{"compound": "ordered Mg0.125Cd0.125Zn0.75O", "space_group": "#8", "method": "PBE", "E_f [eV/atom]": -1.51}
{"compound": "Au4O3S3", "space_group": "#5", "method": "MACE-MPA-0 (machine-learned potential)", "E_f [eV/atom]": -0.03}
{"compound": "Sc4O3Se3", "space_group": "#155", "method": "LDA", "remark": "doubtful: it includes the strain energy of another functional's geometry", "E_f [eV/atom]": -2.52}
{"compound": "HfZrO4", "space_group": "P21", "method": "PW91", "remark": "doubtful: it includes the strain energy of another functional's geometry", "E_f [eV/atom]": -3.58}
{"compound": "RuCoSi2", "space_group": "P21", "method": "PBE", "remark": "doubtful: it includes the strain energy of another functional's geometry", "E_f [eV/atom]": -0.54}
{"compound": "PdNi", "space_group": "#187", "method": "PBEsol", "E_f [eV/atom]": 0.10}
{"compound": "ordered Mg0.625Zn0.375Se0.75Te0.25", "space_group": "#1", "method": "LDA", "E_f [eV/atom]": -0.92}
{"compound": "ordered Si0.5Ge0.125Sn0.375", "space_group": "#3", "method": "PET-OMAD-S (machine-learned potential)", "E_f [eV/atom]": 0.12}
{"compound": "ordered SnPtSe1.5S2.5", "system": "2D slab", "method": "revPBE", "remark": "doubtful: it includes the strain energy of another functional's geometry", "E_f [eV/atom]": -0.31}
{"compound": "SnSe2", "space_group": "Fd-3m", "method": "PET-OMAD-S (machine-learned potential)", "E_f [eV/atom]": -0.35, "experimental value": "SnSe2 (P-3m1): formation enthalpy -0.4308 eV/atom (298 K)"}
{"compound": "ordered PdSeTe0.75S0.25", "space_group": "#1", "method": "PBEsol", "E_f [eV/atom]": -0.28}
{"compound": "InGa2Al4PAs6", "space_group": "Cm", "method": "PBE", "E_f [eV/atom]": -0.41}
{"compound": "HfZrTiSiO8", "space_group": "#3", "method": "r²SCAN", "remark": "doubtful: it includes the strain energy of another functional's geometry", "E_f [eV/atom]": -3.37}
{"compound": "Au3Bi3In2Sn", "space_group": "#156", "method": "PBE+D3(BJ)", "E_f [eV/atom]": -0.09}
{"compound": "ordered Mg0.75Zn0.25Cl2", "space_group": "#1", "method": "SevenNet-l3i5 (machine-learned potential)", "E_f [eV/atom]": -1.66}
{"compound": "VCoSi", "space_group": "#62", "method": "PBEsol", "E_f [eV/atom]": -0.67}
{"compound": "barium tellurate", "space_group": "#88", "method": "revPBE", "remark": "doubtful: it includes the strain energy of another functional's geometry", "E_f [eV/atom]": -1.59}
{"compound": "B2 RuAl", "space_group": "Pm-3m", "method": "r²SCAN", "remark": "doubtful: it includes the strain energy of another functional's geometry", "E_f [eV/atom]": -0.71, "experimental value": "formation enthalpy -124.1 kJ/mol (powder, direct synthesis calorimetry)"}
{"compound": "ordered Mg0.75Zn0.25Sn0.5Si0.5N2", "space_group": "#5", "method": "PET-MAD-S 1.6 (machine-learned potential)", "E_f [eV/atom]": -0.82}
{"compound": "Mg3CdH8", "space_group": "Cmmm", "method": "SevenNet-0 (machine-learned potential)", "E_f [eV/atom]": -0.08}
{"compound": "Cu2Ag4GaSn", "space_group": "#38", "method": "PET-OMat-S (machine-learned potential)", "E_f [eV/atom]": 0.04}
{"compound": "TiTa2Nb2N5", "space_group": "C2/m", "method": "MACE-MPA-0 (machine-learned potential)", "E_f [eV/atom]": -1.14}
{"compound": "BiSb3STe3Se2", "space_group": "#8", "method": "MACE-MPA-0 (machine-learned potential)", "remark": "doubtful: it includes the strain energy of another functional's geometry", "E_f [eV/atom]": -0.14}
{"compound": "titanium aluminide", "space_group": "#12", "method": "r²SCAN", "E_f [eV/atom]": -0.39, "experimental value": "TiAl (P4/mmm): formation enthalpy -80.2 kJ/mol"}
{"compound": "ScGe2SbSe5", "space_group": "#156", "method": "PBE", "remark": "doubtful: it includes the strain energy of another functional's geometry", "E_f [eV/atom]": -0.63}
{"compound": "alpha-platinum(IV) oxide", "space_group": "#164", "method": "WC", "remark": "doubtful: it includes the strain energy of another functional's geometry", "E_f [eV/atom]": -0.55, "experimental value": "PtO2 (phase not stated): formation enthalpy -133.3 kJ/mol"}
{"compound": "Ru2Si", "space_group": "#62", "method": "r²SCAN", "E_f [eV/atom]": -0.40}
{"compound": "calcium ruthenium trioxide", "space_group": "#140", "method": "r²SCAN", "remark": "doubtful: it includes the strain energy of another functional's geometry", "E_f [eV/atom]": -1.99}
{"compound": "Sn3Ge8Si3", "space_group": "#8", "method": "PBE", "E_f [eV/atom]": 0.07}
{"compound": "GeTiO3", "space_group": "#148", "system": "2D slab, layer count 1", "method": "rSCAN", "remark": "doubtful: it includes the strain energy of another functional's geometry", "E_f [eV/atom]": -2.50}
{"compound": "chalcopyrite cadmium silicon arsenide", "method": "PBE", "E_f [eV/atom]": -0.13, "experimental value": "formation enthalpy -74.5 kJ/mol"}
{"compound": "VSnSe4", "space_group": "P2/m", "system": "sheet, 1 layer", "method": "LDA", "remark": "doubtful: it includes the strain energy of another functional's geometry", "E_f [eV/atom]": -0.36}